* Li3TaSe4 (P-43m, No. 215): G0W0 with the Bethe-Salpeter equation (from r²SCAN) (remark: estimated for the indirect exciton, with the direct one at 3.36 eV) calculated G0W0+BSE optical gap 3.04 eV
* LiCr2O5 (C2/c): r²SCAN+U volume per atom 11.4 Å³/atom
* Nb7Ni6 μ phase: r2SCAN volume per atom 14.3 Å³/atom
* CoAlH6 (R-3): r2SCAN volume per atom 6.8 Å³/atom
* KErBr4 (P2/c, No. 13): r2SCAN heat of formation -2.09 eV atom⁻¹
* layered antiperovskite Li7O2Br3 (I4/mmm): G₀W₀@r²SCAN calculated direct–fundamental quasiparticle gap difference (G₀W₀, electron–hole interaction neglected) 0.34 eV
* BaCuSF (P4/nmm, No. 129): r2SCAN volume per atom 19.0 Å³/atom
* TlBr (R-3): r²SCAN+rVV10 volume per atom 34.4 Å³/atom; vs experiment: TlBr (Pm-3m): volume = 31.52 Å³/atom (diffraction)
* ThSbS (P4/nmm, No. 129): r2SCAN density 8.47 g/cm3, decomposition energy ΔEd (compound minus competing phases) 86 meV/atom, cohesive energy Ec 5.35 eV atom⁻¹, N(EF) 0.39 per eV per atom
* ScInF6 (R-3, No. 148): r2SCAN bulk modulus K 13 GPa
* CsTlHfO3 (P2_1/m, No. 11): HSE06 calculated band gap 3.28 eV
* CsVS2 (P-1, No. 2): r²SCAN+rVV10 net magnetization 0.00 μB per atom
* defect chalcopyrite CdGa2Se4 (I-4): r²SCANh calculated minimum vertical gap between the valence and conduction bands 2.52 eV, density 5.18 g/cm3, decomposition energy ΔEd (compound minus competing phases) -20 meV/atom; vs experiment: smallest direct gap = 2.32 eV (thiogallate, 300 K, allowed transition, optical), density = 5.32 g/cm³ (defect chalcopyrite)
* CsTlAl2O4 (C2): PBEsol density 5.73 g/cm3
* Cs3Sn2HO3 (P-3m1): vdW-DF3-opt2 net magnetization 0.00 μB per atom
* Rh2CoSn (Fm-3m): PBE density 10.61 g/cm3, decomposition energy ΔEd (compound minus competing phases) 103 meV/atom, cohesive energy Ec 5.07 eV atom⁻¹, N(EF) 0.71 per eV per atom